Task: estimate the r²SCAN+D4 result for SbBO2F2 (P4bm).
Answer: calculated Eg^dir 2.88 eV

Task: estimate the DFT-r2SCAN result for Sr2MnOsO6 (I4/m).
Answer: total magnetic moment per atom 0.00 μB per atom

Task: estimate the DFT-r2SCAN result for TiLu2O5 (C2/m).
Answer: total magnetic moment per atom 0.00 μB per atom

Task: estimate the DFT-HSE06 result for cubic AlLiK2F6.
Answer: calculated Eg^dir 10.37 eV

Q: What does r²SCAN+U give for FeCsO3 (P-1)?
A: The largest site-resolved magnetic moment is 3.98 Bohr magnetons, the saturation magnetic polarisation Js is 0.34 T and the energetic preference for ferromagnetism over the lowest-lying alternative ordering is -24 meV per magnetic atom.

Task: estimate the DFT-r2SCAN result for V6Ge2C (P-62m).
Answer: K0 195 GPa

Q: What does PET-MAD, harmonic (on a structure that the potential relaxed and DFT didn't) give for As2O3 (arsenic trioxide) (Pnma)?
A: The MLIP-predicted lowest ω_opt(Γ) (< 0 if imaginary) is -139 1/cm, the highest Γ-point phonon frequency without LO-TO splitting (machine-learning potential) is 754 1/cm, the lowest cell-doubling zone-boundary phonon frequency (MLIP, imaginary modes shown as negative) is -187 1/cm, the most negative phonon frequency (MLIP, 0 if no imaginary modes) is -187 1/cm and the highest phonon frequency from a machine-learned interatomic potential is 775 1/cm.
Measurements on As2O3 (P21/c) find a highest zone-centre phonon of 814 cm⁻¹ (Raman).

Q: What does DFT-r2SCAN give for Ti2VB6 (P6/mmm)?
A: The enthalpy of formation is -0.99 eV/atom.

Task: estimate the DFT-r2SCAN result for Li2CoSO4F2 (P-1).
Answer: D_calc 3.41 g/cm³, decomposition energy ΔEd (compound minus competing phases) 19 meV/atom and E_coh 4.49 eV/atom

Q: What does DFT-PBE give for CrLaSb2 (P4/nmm)?
A: The atomic volume is 26.2 Å^3/atom.

Task: estimate the r²SCAN with spin-orbit coupling result for rocksalt tin telluride (Fm-3m).
Answer: E_inv (r2SCAN, negative for inverted bands) -0.09 eV

Q: What does r²SCAN+U+rVV10 give for Rb2CuFeCl6 (I4/mmm)?
A: The total magnetic moment per atom is 0.30 μB per atom.

Q: What does DFT-r2SCAN give for Na2WO4 (sodium tungstate) (Fddd)?
A: The D_calc is 4.62 g/cm³, the decomposition energy ΔEd (compound minus competing phases) is 46 meV/atom and the E_coh is 5.36 eV/atom.

Task: estimate the DFT-r2SCAN result for CuMnF6 (Imma).
Answer: atomic volume 16.4 Å^3/atom

Task: estimate the DFT-HSE06 result for SnMgLi2S4 (Pmn21).
Answer: calculated Eg^dir 3.49 eV

Task: estimate the DFT-PBE result for Zn2AuPd (I4/mmm).
Answer: atomic volume 15.3 Å^3/atom

Task: estimate the r²SCAN+U result for FeCrTeO6 (P42nm).
Answer: enthalpy of formation -1.71 eV/atom

Task: estimate the DFT-r2SCAN result for GaCo2Ge2 (P-3m1).
Answer: D_calc 8.23 g/cm³, decomposition energy ΔEd (compound minus competing phases) 50 meV/atom, E_coh 4.08 eV/atom and density of states at the Fermi energy 0.30 per eV per atom

Task: estimate the DFT-r2SCAN result for Cu8Ge2S9 (I-4m2).
Answer: calculated Eg 0.00 eV

Q: What does DFT-HSE06 give for SnOHBr (C2/m)?
A: The calculated Eg is 2.81 eV.

Task: estimate the r²SCAN+U result for Mn2GeO6 (Cmmm).
Answer: atomic volume 9.3 Å^3/atom

Task: estimate the r²SCAN+rVV10 result for MgRb2Br2Cl2 (I4/mmm).
Answer: D_calc 3.38 g/cm³, decomposition energy ΔEd (compound minus competing phases) -10 meV/atom and E_coh 3.42 eV/atom

Q: What does r²SCAN+U give for CoSnB2O6 (R-3)?
A: The calculated Eg^dir is 3.79 eV.

Q: What does DFT-HSE06 give for Ti4MnBi2 (I4/mcm)?
A: The calculated Eg is 0.00 eV.
In experiments on Ti4MnBi2 (I4/mcm), the band gap is 0 eV (a metal, no gap).

Q: What does DFT-r2SCAN give for Li2H2SeS (Pmc21)?
A: The total magnetic moment per atom is 0.00 μB per atom.

Task: estimate the DFT-HSE06 result for Nd2SrO4 (Pnma) (remark: 4f levels left out).
Answer: calculated Eg 4.75 eV

Q: What does DFT-PBE give for WTaMnO6 (P42nm)?
A: The enthalpy of formation is -2.18 eV/atom.

Task: estimate the r²SCAN+U+rVV10 result for MoPdAgCl6 (P21212).
Answer: calculated Eg 0.64 eV

Task: estimate the DFT-HSE06 result for CdCu2O2 (P41212).
Answer: calculated Eg^dir 1.42 eV

Q: What does DD-r²SCANH with spin-orbit coupling give for SrBa2Cl6 (P-62m)?
A: The calculated Eg is 7.11 eV.

Q: What does DFT-r2SCAN give for wurtzite-stannite MnCu2SiS4?
A: The total magnetic moment per atom is 0.00 μB per atom.

Q: What does r²SCAN+rVV10 give for CsGaI4 (I-4)?
A: The enthalpy of formation is -1.04 eV/atom.